| Compound | Symmetry | Case | Method | Volume [Å³ per atom] | experimental value |
|---|---|---|---|---|---|
| monoclinic In6AlPAs6 | Cm | - | r²SCAN | 27.2 | - |
| monoclinic CrWN2 (chromium tungsten nitride) | Cm | - | PBEsol | 10.4 | - |
| periclase (magnesium oxide) | - | +3% biaxial strain in the (111) plane | PBE | 10.1 | unstrained MgO (Fm-3m): volume = 9.34 Å³/atom (diffraction) |
| cubic MgZnAl4O8 (magnesium zinc aluminum oxide) | F-43m | - | PBEsol | 9.5 | - |